Computed values

Task: estimate the PBE+U result for MnFeP2O8 (space group Pmc2_1, #26).
Answer: net magnetic moment μ 0.0 Bohr magnetons per atom

Task: estimate the PBEsol result for Pt2Ni5 (space group R-3m, #166) ((11-20)-layered antiferromagnetic order).
Answer: net magnetic moment μ 0.0 Bohr magnetons per atom

Task: estimate the PBEsol result for YCoPb5 (space group P4/mmm, #123).
Answer: net magnetic moment μ 0.1 Bohr magnetons per atom

Task: estimate the PBE result for PtNi2 (space group I4/mmm, #139).
Answer: net magnetic moment μ 0.6 Bohr magnetons per atom

Task: estimate the LDA result for Sr2CuSbO6 (space group Fm-3m, #225).
Answer: net magnetic moment μ 0.0 Bohr magnetons per atom

Task: estimate the HSE03 result for an isolated sheet of Cr4S3OBr4.
Answer: net magnetic moment μ 1.0 Bohr magnetons per atom

Task: estimate the PBEsol result for NiFe (space group Pm-3m).
Answer: net magnetic moment μ 1.7 Bohr magnetons per atom
In experiments on Fe0.5Ni0.5 (alloy, Fm-3m), the saturation moment per atom is 1.65 μB (magnetisation).

Task: estimate the RPBE result for SmLa (space group R-3m, #166).
Answer: net magnetic moment μ 3.4 Bohr magnetons per atom

Q: What does LAK give for VNbO4 (space group Cmmm, #65) (+2% (100) biaxial strain)?
A: The net magnetic moment μ is 0.3 Bohr magnetons per atom.

Q: What does AM05 give for Fe3Mn6GeSi2 (space group P-3m1)?
A: The net magnetic moment μ is 0.5 Bohr magnetons per atom.

Task: estimate the PBE result for CoAg (space group P-6m2, #187) (remark: doubtful).
Answer: net magnetic moment μ 0.9 Bohr magnetons per atom

Task: estimate the PBEsol result for Cu2CoSnSe4 (space group I-42m) (+1.2% biaxial strain in the (110) plane).
Answer: net magnetic moment μ 0.3 Bohr magnetons per atom

Task: estimate the PBEsol result for Ca2HfMnBi4 (space group P-4m2).
Answer: net magnetic moment μ 0.4 Bohr magnetons per atom

Task: estimate the PBEsol result for La2RuAlO6 (space group P4/mmm, #123) (remark: doubtful).
Answer: net magnetic moment μ 0.0 Bohr magnetons per atom

Q: What does PBE give for MnPt6Ni5 (space group P4/mmm, #123) (+2% equibiaxial strain in (001), other strain components zero)?
A: The net magnetic moment μ is 0.8 Bohr magnetons per atom.

Q: What does PBE give for L12 PtFe3 (space group Pm-3m)?
A: The net magnetic moment μ is 2.1 Bohr magnetons per atom.
Experiment gives it a saturation moment per atom of 2.24 μB (Cu3Au type, 0 K, ordered state).

Task: estimate the PBEsol result for Mn2FeNi9 (space group P4/mmm, #123).
Answer: net magnetic moment μ 1.2 Bohr magnetons per atom

Task: estimate the PBE result for ScFe2P2 (space group P4/nmm).
Answer: net magnetic moment μ 0.0 Bohr magnetons per atom

Task: estimate the PBE result for EuNi2As2 (space group I4/mmm, #139).
Answer: net magnetic moment μ 1.4 Bohr magnetons per atom

Task: estimate the PBE+U result for LiLu4FeO8 (space group Cmmm).
Answer: net magnetic moment μ 0.0 Bohr magnetons per atom

Task: estimate the LDA result for CoFe2O4 (space group Fd-3m, #227) (at a pressure of 20 GPa).
Answer: net magnetic moment μ 0.7 Bohr magnetons per atom
As measured, CoFe2O4 (spinel, Fd-3m) at ambient pressure has a saturation moment per atom of 0.529 μB.

Q: What does PBE give for Ba4AlFeNb2O12 (space group Amm2, #38) (under uniaxial strain of +1.5% in the [010] direction)?
A: The net magnetic moment μ is 0.2 Bohr magnetons per atom.

Q: What does PBE+D3(BJ) give for VWSe4 (space group P-6m2, #187) (using the TaWSe4 cell parameters)?
A: The net magnetic moment μ is 0.1 Bohr magnetons per atom.

Q: What does PBE give for MnFe6Pt (space group P4/mmm, #123)?
A: The net magnetic moment μ is 2.3 Bohr magnetons per atom.

Task: estimate the r2SCAN result for Fe3Co3Pb2C2 (space group P-4m2, #115).
Answer: net magnetic moment μ 0.8 Bohr magnetons per atom

Q: What does r2SCAN give for VCuI2F (space group P2/m, #10) (using the VCuBr2F cell parameters)?
A: The net magnetic moment μ is 0.6 Bohr magnetons per atom.

Q: What does LDA give for Fe7Co (space group Im-3m)?
A: The net magnetic moment μ is 2.0 Bohr magnetons per atom.

Q: What does PBE+U give for Sr3CoRuO6 (space group C2/c)?
A: The net magnetic moment μ is 0.5 Bohr magnetons per atom.

Q: What does PBE+U give for Rb2LiCr3F12 (space group R-3m)?
A: The net magnetic moment μ is 0.5 Bohr magnetons per atom.

Q: What does PBEsol give for an isolated sheet of VOCl (biaxially strained in plane by -2%)?
A: The net magnetic moment μ is 0.7 Bohr magnetons per atom.

Task: estimate the SCAN result for VFeCoGe (space group F-43m, #216).
Answer: net magnetic moment μ 0.5 Bohr magnetons per atom
In the lab, VFeCoGe (alloy, Im-3m) shows a saturation moment per atom of 0.4481 μB (100 K, magnetization isotherm to 3 T).

Q: What does r2SCAN give for Mn3Ta4O13 (space group Cm, #8)?
A: The net magnetic moment μ is 0.2 Bohr magnetons per atom.